Calculated properties

DFT (r2SCAN) gives an O atom (bonded to 3 In; 3.51 Å from the defect) at an O vacancy holding one H (charge +1; as H on metal; the missing O was bonded to 1 In and 2 Ga; nearest metals Ga at 2.1 Å, Ga at 2.5 Å, In at 3.1 Å, Ga at 3.2 Å and Ga at 3.6 Å) in amorphous In-Ga-O with In:Ga = 2:1 (remark: such values missed their lab check; a learned potential made the glass) an oxygen-17 quadrupolar coupling C_Q of 6.04 MHz and an electric-field-gradient (EFG) asymmetry η of 0.61. r2SCAN+rVV10 gives the etch step CF4(g) → CF3 (on 1 O) + F (on 2 In) (CF4 breaking its C-F bond) on In2O3(111) (bixbyite, Ia-3, clean surface) (simulation cell of 1.78 nm²) a vacuum-aligned HOMO level of the starting slab of -6.52 eV, an E_LUMO (slab, before reaction, vs. vacuum) of -5.13 eV and an outward dipole moment of the cell at the TS relative to the unreacted surface of 0.04 e Å. LAK on r2SCAN geometries gives an In atom (bonded to 6 O; 3.98 Å from the defect) at an O vacancy holding one H (charge -1; as H on metal; the missing O was bonded to 4 In; nearest metals In at 1.9 Å, In at 2.0 Å, In at 2.5 Å, In at 2.7 Å and Ga at 3.6 Å) in InGaZnO4 (amorphous, low density, 5.53 g/cm³) (remark: such values missed their lab check, which had only other elements; a learned potential made the glass; metals trap two of the electrons, and in HSE06 such forms are almost never as stable as charge +1; includes a lasting rearrangement of the glass) a ¹¹⁵In quadrupolar coupling constant C_Q of 173 MHz. RPBE//r2SCAN+rVV10 gives the reaction Si2H6(g) + Cl* → SiH3* + SiH3Cl(g) (exchange with a surface group; the two bonds swap partners) at a surface Si atom on chlorine-terminated Si(110) surface (A = 1.25 nm² per surface cell) (remark: not checked against measurements; includes the strain of a crowded layer) an E_ads before reaction (negative = bound) of 0.17 eV and a net reaction energy including product desorption, from separated reactants to separated products of 0.00 eV. r2SCAN with a full core hole predicts that an O atom (neighbours In at 2.16 Å (which has 5 O), In at 2.18 Å (5 O), In at 2.29 Å (6 O), In at 2.32 Å (7 O)) in amorphous In-Ga-Zn oxide (In:Ga:Zn = 10:1:1) (defect-free, quenched sample 2, 1 eV broadening, energy scale calibrated to ZnO's measured peak) (remark: such values missed their lab check; a learned potential made the glass) has an oxygen K-edge XAS onset (0.25 Mb cross-section threshold) of 531.66 eV, a center of gravity of the O K-edge absorption from 528 to 548 eV of 537.80 eV, an O K-edge NEXAFS peak position (1st of 2) of 533.5 eV and an O K-edge absorption peak energy (2nd of 2 peaks) of 537.7 eV. RPBE//rev-vdW-DF2 predicts that the elementary step CF4* + * → CF3* + F* on Cu(111) has a forward barrier Ea,fwd, referenced to the adsorbed reactant of 1.98 eV and a transition-state energy referenced to the vapour-phase reactant of 2.06 eV. LAK on r2SCAN geometries gives an O atom (bonded to 1 Ga and 2 Zn at 1.86 to 1.94 Å) in In-Ga-Zn oxide (amorphous, 3:1:2 metal atomic ratio) (melt-quench model no. 5, without defects) (remark: such values missed their lab check; a learned potential made the glass) an oxygen-17 quadrupolar coupling C_Q of 4.67 MHz. r2SCAN-D4//ωB97X-D3(BJ) gives gaseous ZnCp2 (name: bis(cyclopentadienyl)zinc) (remark: not checked against measurements) a first vertical ionization energy of 7.40 eV, an adiabatic ionization potential of 7.27 eV, an electron affinity (adiabatic, anion rearranged) of 0.61 eV and a vertical detachment energy of the isomerized anion of 1.89 eV. r2SCAN + Boltzmann transport with a constant mean free path gives Sc3Ni4Si4 (Immm) (structure optimized with r2SCAN, axes chosen so that c > b > a) (remark: this method missed its lab check; the bands' parts of the mean Hall coefficient nearly cancel, so unequal scattering could change even its sign) a nH(295 K) from the magnitude of the mean Hall coefficient of 2.49 ×10²² cm⁻³ and a 295 K Hall mobility per nm of MFP of 1.15 cm² V⁻¹ s⁻¹. PBE0-D3(BJ)//ωB97X-D3(BJ) predicts that gaseous NbF4Cl (name: chlorotetrafluoroniobium) (remark: not checked against measurements) has a first vertical ionization energy of 12.89 eV, an adiabatic ionization potential of 11.22 eV, an EA_v of 1.62 eV, an electron affinity E(optimized neutral) − E(optimized anion) of 2.30 eV and a vertical detachment energy of the anion of 2.92 eV. CCSD(T)//ωB97X-D3(BJ) predicts that the gas-phase DEA channel BCl(OH2) + e⁻ → BCl⁻ + H2O (remark: not checked against measurements) has a thermodynamic threshold (T = 0 K) of 0.22 eV. HISS predicts that non-defect In-O bond near the interface of a-InGaZnO4 covered by a-Al2O3 (3.3 Å into the amorphous InGaZnO4 from interface 2, total charge 0, reaction: In-O + H2O → In-OH + H-O) (remark: one path at one site in one model; may include a change elsewhere in the stack; not checked against measurements) has an EIS relative to neutral site + H2O(g) of -0.13 eV and an apparent activation energy relative to the separated neutral site and gas-phase H2O of 0.37 eV. r2SCAN-D4//ωB97X-D3(BJ) predicts that Co(CO)3⁻ formation by electron attachment to gas-phase CoCl(CO)3 with loss of a neutral chlorine atom (remark: not checked against measurements; the double hybrid and the other functionals disagree; a ground state's spin is unsure) has a thermodynamic threshold (T = 0 K) of 1.26 eV. rev-vdW-DF2 predicts that the band of the Sn-O stretch of OH bonded to Sn (mixed with the torsion of OH bonded to Sn; 6 modes per cell) on hydroxylated rutile SnO2(110), with 4.7 terminal OH and 4.7 bridging OH per nm² (1.3 nm² cell) (remark: such values missed their lab check in r2SCAN+rVV10) has an ω_harm (intensity-weighted mean) of 507 cm^-1. CCSD(T)//ωB97X-D3(BJ) gives the AsH + SiH3 dissociation channel of the isolated AsH(SiH3) molecule (remark: not checked against measurements) a bond strength (BDE, 0 K) of 2.51 eV. RPBE//rev-vdW-DF2 gives splitting of Rh(CH2CHCH2)3* into Rh(CH2CHCH2)2* and CH2CHCH2* on the (111) face of rhodium with preadsorbed hydrogen at 12.7 × 10¹⁴ cm⁻² (in-plane cell area 1.57 nm²) (remark: any barrier to entering the layer is left out; DFT didn't follow the whole path) a transition-state energy referenced to the vapour-phase reactant of 0.82 eV. PBEsol on r2SCAN geometries predicts that Al3Sc (Pm-3m) has an E_form of -0.5 eV/atom. In experiments on it, the formation enthalpy is -174 kJ/mol (L12 ordered cubic, 300 K). optB88-vdW//rev-vdW-DF2 gives the elementary step HN(CH3)2* + * → CH3NHCH2* + H* on Ni(111) (remark: not checked against measurements) a reaction energy with each species adsorbed separately of 0.14 eV. r2SCAN+rVV10//rev-vdW-DF2 gives CH2N* → CH2* + N* on the Hf/N-terminated HfN(100) surface (remark: not checked against measurements; the program warned about an electronic state) a reaction energy with each species adsorbed separately of 0.64 eV. hybrid DFT (HSE06) predicts that a substitutional nitrogen impurity (N_O) in an amorphous oxide of Ga and Zn in the atomic ratio 1:5 (remark: a learned potential made the glass; not checked against measurements, and a related check on crystals missed; a single hole may be bound too weakly) has a standard deviation over sites of the effective correlation energy U of 0.52 eV. PBE0-D3(BJ) on r2SCAN+rVV10 geometries gives the reaction Si-Si + H2O → Si-OH + H-Si of one molecule with one Si-Si bond in amorphous SiOₓ with x = 1.5 (modelled as Si44O66) (at one 2.41 Å bond picked for a low transition state, with the attacked Si bonded to 2 O and 2 Si, and the leaving Si to 4 Si at angles of 97°, 118° and 121° to the bond) (remark: the glass is a bond-switching model) a calculated gamma-point energy gap of the simulation cell before exposure to the molecule of 5.01 eV, a calculated Γ-point band gap of the supercell in the pre-reaction complex of 5.11 eV, a calculated HOMO–LUMO gap of the transition-state cell at Γ of 4.12 eV and a calculated cell bandgap at the Γ point after the reaction of 4.95 eV. optB88-vdW//rev-vdW-DF2 gives Ta(NH2)F3 adsorbed on the N termination of epsilon-TaN(10-11) (remark: the same calculation in rev-vdW-DF2 missed its lab check) a ΔE_form (ref. Ta(s), HF(g), NH3(g), H2(g)) of -7.60 eV. RPBE gives S at the (3 -4 0)/(2 -11 10) Σ75 asymmetric GB (52.2°) of fcc Ir (lowest-energy decoration found, 3.61 solute atoms per nm²) (remark: not checked against measurements; the solute changed the boundary's structure) an E_seg relative to the most stable site in bulk Ir, averaged per solute atom (negative if bound) of -2.67 eV. rev-vdW-DF2 gives the reaction Ni(iPr-dad)2* → Ni(iPr-dad)* + iPr-dad* on Al/Ni-terminated NiAl(110) (iPr-dad: 1,4-diisopropyl-1,4-diazabutadiene) (remark: this method missed its lab check; DFT didn't follow the whole path) a forward barrier Ea,fwd, referenced to the adsorbed reactant of 0.68 eV and a transition-state energy referenced to the vapour-phase reactant of -0.49 eV.